Simulation summary

NbV2TiO8 (space group Pm), ε_[001] = -1.5%, uniaxial by GGA-PBEsol -> cell volume per atom 16 Å3/atom
ordered W0.5Mo0.5Te2 (space group P21/m) by PBE+D3(BJ) -> cell volume per atom 24 Å3/atom
Pt2Sn2S7Se (space group P3m1), (0001) plane strained biaxially by -0.75% by PBE+D3(BJ) -> cell volume per atom 20 Å3/atom
ordered Mg0.625Zn0.375S (space group R3m), pressurized to 2.5 GPa by MACE-MPA-0 (machine-learned potential) -> cell volume per atom 17 Å3/atom
La2ZnP2Te (space group P-6m2), (0001) plane strained biaxially by +1.5% by GGA-PBE -> cell volume per atom 34 Å3/atom
ScInCd2Al2O8 (space group Pm), at 3 GPa by PET-OMat-S (machine-learned potential) -> cell volume per atom 12 Å3/atom
Pb3Se2Te (space group Immm) by GGA-PBE -> cell volume per atom 32 Å3/atom
Ag5Eu (space group P6/mmm), (0001) plane strained biaxially by -0.5% by PET-OMat-S (machine-learned potential) -> cell volume per atom 22 Å3/atom; vs experiment: unstrained Ag5Eu (P6/mmm): volume 21.17 Å³/atom (diffraction)
ordered Ti0.5Zr0.5N (space group P4/mmm) by GGA-PBEsol -> cell volume per atom 11 Å3/atom
Fe3In2 (space group R-3m), +0.5% biaxial strain in the (0001) plane by PET-OMat-S (machine-learned potential) -> cell volume per atom 16 Å3/atom
Fe (iron) (space group I4/mmm), (001) plane strained biaxially by +0.8% by GGA-PBE -> cell volume per atom 11 Å3/atom; vs experiment: unstrained Fe (Im-3m): volume 11.64 Å³/atom (10 K, diffraction)
Ca5OSe4 (space group I4/mmm) by SevenNet-l3i5 (machine-learned potential) -> cell volume per atom 24 Å3/atom
ZnCdMg2Se4 (space group R-3m) by MACE-MPA-0 (machine-learned potential) -> cell volume per atom 21 Å3/atom
AlHgGd (space group P63/mmc) by GGA-PBE -> cell volume per atom 23 Å3/atom
PbCdSe2 (space group P-6m2) by PBE+D3(BJ) -> cell volume per atom 34 Å3/atom
MoNbTa2C3 (space group R3m), pressurized to 10 GPa by MACE-MPA-0 (machine-learned potential) -> cell volume per atom 12 Å3/atom
ReSTe (space group P-6m2), pressurized to 4 GPa by PBE+D3(BJ) -> cell volume per atom 19 Å3/atom; vs experiment: ReSTe (F-43m) at ambient pressure: volume 21.11 Å³/atom (296 K, diffraction)
Nb2As3 (space group C2/m) by SevenNet-l3i5 (machine-learned potential) -> cell volume per atom 19 Å3/atom
SbGa3O6 (space group R3) by GGA-PBEsol -> cell volume per atom 11 Å3/atom
TiSiO4 (titanium orthosilicate) (space group Cmmm) by PBE+U -> cell volume per atom 9 Å3/atom
WC-type molybdenum phosphide, (0001) plane strained biaxially by -2% by GGA-PBE -> cell volume per atom 14 Å3/atom; vs experiment: unstrained MoP (P-6m2): volume 14.35 Å³/atom (diffraction)
ZrHf4C2N3 (space group Imm2), (001) plane strained biaxially by +3% by GGA-PBE -> cell volume per atom 13 Å3/atom
Ba2ZnBi2 (space group Ibam), +3% biaxial strain in the (010) plane by PBEsol+D3(BJ) -> cell volume per atom 36 Å3/atom; vs experiment: unstrained Ba2ZnBi2 (Ibam): volume 36.96 Å³/atom (200 K, diffraction)
Ni2FeBe (space group P4/mmm), (001) plane strained biaxially by +0.75% by PET-OMat-S (machine-learned potential) -> cell volume per atom 10 Å3/atom